According to PET-OMAD-S (machine-learned potential), AgSe3SrY (Cmcm) has an E_f of -1.53 eV atom⁻¹.
According to MACE-MPA-0 (machine-learned potential), AgPSr2 (R-3m) has an elastic constant C44 of 12.30 GPa, a polycrystalline Poisson's ratio ν (Hill average) of 0.309, a longitudinal sound velocity vl (polycrystalline) of 3.470 km s⁻¹, a polycrystalline shear wave velocity of 1.823 km s⁻¹ and a ΘD (elastic) of 189.1 K.
According to DFT-LDA, C3Ge2Si (P3m1) has an atomic volume of 11.0 Å^3/atom.
According to hybrid DFT (HSE06), F6In2Ti (C2/m) (+3% shear deformation between [001] and [010]) has a calculated VBM–CBM gap of 2.18 eV.
At the DFT (PBEsol) level, NbPt2 (Immm) shows a lowest zone-centre optic mode frequency (negative when imaginary) of 107.5 cm^-1.
According to DFT (PBEsol), PbSn (Pmma) (remark: without LO-TO splitting) has a highest optical phonon frequency at Γ of 167 cm^-1.
According to DFT (PBEsol), BaPbSe2 (R-3m) has an elastic constant C13 of 37.63 GPa, an elastic constant C33 of 67.23 GPa, an elastic constant C44 of 37.83 GPa, a polycrystalline Poisson's ratio ν (Hill average) of 0.280, a longitudinal sound velocity vl (polycrystalline) of 3.450 km s⁻¹ and a polycrystalline shear wave velocity of 1.906 km s⁻¹.
In the lab, LiGaO2 (Pna21) shows an electronic permittivity of 3.017 (along c, ellipsometry) and a refractive index of 1.7589 (single crystal, at 620 nm, middle principal value). At the DFT (r2SCAN) level, lithium gallate (LiGaO2) (I-42d) shows a lowest zone-centre optic mode frequency (negative when imaginary) of 212.3 cm^-1, a ⟨ε∞⟩ of 3.129, a mean long-wavelength refractive index of 1.769 and a double refraction (ne − no) of 0.045.